{"formula": "Sc4Ir3", "sg": "R-3m, no. 166", "xc": "r2SCAN+SOC", "mean atomic volume [A^3/atom]": 18.6}
{"formula": "ZrNb3Ta2Au4", "sg": "Amm2, no. 38", "xc": "HSE", "mean atomic volume [A^3/atom]": 18.0}
{"formula": "CdSiO3", "sg": "R-3, no. 148", "xc": "AM05", "mean atomic volume [A^3/atom]": 10.5, "lab value": "CdSiO3 (P21/c): volume = 12.62 Å³/atom (293 K, diffraction)"}
{"formula": "Ti5Ga3", "sg": "I4/mcm, no. 140", "xc": "r²SCAN", "mean atomic volume [A^3/atom]": 16.2, "lab value": "Ti5Ga3 (P63/mcm): volume = 16.55 Å³/atom (diffraction)"}
{"formula": "B3 BeSe", "xc": "PET-OMat-S (machine-learned potential)", "mean atomic volume [A^3/atom]": 17.4}
{"formula": "Ta2WB2", "sg": "P4/mbm", "xc": "GGA-PBEsol", "mean atomic volume [A^3/atom]": 12.0}
{"formula": "CoGeTe", "sg": "Pbca, no. 61", "xc": "MACE-MPA-0 (machine-learned potential)", "mean atomic volume [A^3/atom]": 18.1}
{"formula": "Sc4TaS2", "sg": "Cmcm, no. 63", "xc": "OFR2", "mean atomic volume [A^3/atom]": 19.9}
{"formula": "CsAuO", "sg": "I4/mmm, no. 139", "xc": "HSE", "mean atomic volume [A^3/atom]": 27.6, "lab value": "volume = 26.54 Å³/atom (diffraction)"}
{"formula": "LaSbO4", "sg": "C2/c, no. 15", "xc": "HSE", "mean atomic volume [A^3/atom]": 13.9}
{"formula": "ordered Ag2Cd0.5Hg0.5SiSeTe3", "sg": "Cm, no. 8", "xc": "MACE-MPA-0+D3(BJ) (machine-learned potential)", "mean atomic volume [A^3/atom]": 29.5}
{"formula": "V2Cu5Ni", "sg": "P-4m2, no. 115", "xc": "GGA-PBEsol", "mean atomic volume [A^3/atom]": 11.6}